## Sc6Al2O (311) (Fm-3m)
DFT-r2SCAN results
γ_surf: 1.46 J m-2

## Nb2Se (C2/m)
DFT-PBEsol results
calculated band-gap energy: 0.00 eV

## Sc2PbS (R3m)
Boltzmann equation in r2SCAN results
off-diagonal share of the lattice thermal conductivity at 300 K from r2SCAN Boltzmann transport: 1.07 %
mean phonon Γ/ω at 300 K (r2SCAN BTE): 1.21 %

## GdCu6O8Cl (Fm-3m), temperature: 300, mass of: Cl, mass: 1.0
Boltzmann equation in r2SCAN+U, with Cl's mass set to 1 results
r2SCAN+U BTE mode-averaged phonon linewidth normalized by frequency at 300 K with mass substitution on one element: 1.99 %
relative contribution of four-phonon processes to the scattering of heat-carrying modes at 300 K, from the r²SCAN+U Boltzmann transport equation with the atomic mass of one element modified: 7.4 %
Λ50 at 300 K (phonon BTE, r2SCAN+U, mass of one element changed): 50.4 nm

## RbSmSe4 (310) (P4/nbm)
r2SCAN+rVV10 results
γ_surf: 0.61 J m-2

## Mn2TiO4 (Pnma)
r2SCAN+U results
G-modulus: 36 GPa
E-modulus: 98 GPa

## Sc11Se12 (Cmmm)
DFT-r2SCAN results
formation energy: -1.87 eV per atom

## Zr4BN2 (Cmcm)
anisotropic Eliashberg theory in r2SCAN results
Tc (anisotropic Eliashberg, r2SCAN, any SOC correction included): 0.2 K

## omega-WB2
DFT-r2SCAN results
formation energy: -0.33 eV per atom

## M'-LuTaO4 (P2/c)
DFT-r2SCAN results
compression modulus: 134 GPa

## LuZnPO (R-3m)
DFT-r2SCAN results
calculated band-gap energy: 1.35 eV

## CePa2O7 (Immm)
r2SCAN+rVV10 results
volume per atom: 11.9 Å3/atom

## BaAl3Si (I4mm)
DFT-r2SCAN results
second-largest principal plasma energy ħω_p as a fraction of the largest: 1
solar-weighted absorptance of a planar surface: 42 %
daylight transmittance at a film thickness of 10 nm: 16 %
localised surface plasmon Q factor (−ε1/ε2) for 800 nm light: 0.00
reflectivity at 800 nm: 53 %
reflectance difference between polarizations at 800 nm: 8 points

## HgCd3S4 (P-43m)
DFT-HSE06 results
calculated band-gap energy: 1.66 eV

## SrO (Pm-3m)
DFT-r2SCAN results
formation energy: -2.60 eV per atom
measured: SrO (Fm-3m): formation enthalpy -592 kJ/mol (298 K, Kubaschewski thermochemical tables)

## ordered inverse spinel Zn2TiO4
Meep, on r2SCAN with the gap of HSE06 results
zone efficiency of a planar lens at 532 nm: 35.6 %

## Ca11Au4In9 (Cmmm)
DFT-r2SCAN results
ρ: 5.96 g/cc
ΔE vs. competing phases: 0 meV/atom
atomization energy per atom: 3.10 eV per atom
N(EF): 0.45 per eV per atom

## NaScGe2O6 (C2/c)
DFT-r2SCAN results
ρ: 4.13 g/cc
ΔE vs. competing phases: -29 meV/atom
atomization energy per atom: 5.42 eV per atom

## ScNb4C4 (001) (C2/m)
DFT-r2SCAN results
γ_surf: 2.32 J m-2

## RbAlF4 (P4/mbm)
r2SCAN+rVV10 results
maximum M2 (longitudinal acoustic mode): 0.79 10⁻¹⁵ s³/kg
max. Brillouin FOM (n⁷p²/ρv): 28.3 10⁻⁹ m² s/kg
pressure coefficient of the mean refractive index: 4.80 10⁻³ per GPa
maximum stress-optic constant C: 0.88 per TPa

## K2ZnTe2 (Ibam)
DD-r2SCANH with spin-orbit coupling results
minimum direct energy gap less the fundamental gap with the dielectric-dependent hybrid DD-r²SCANH: 0.22 eV

## SrNi2P2 (Immm)
Meep, on r2SCAN results
extinction ratio of the wire-grid polariser at a wavelength of 193 nm: 20.9 dB
wire-grid polarizer transmittance at 193 nm: 27 %

## Mn3Ge2 (R-3m)
DFT-r2SCAN results
volume per atom: 15.1 Å3/atom

## Si2Te (Cmcm)
r2SCAN+D4 results
volume per atom: 26.0 Å3/atom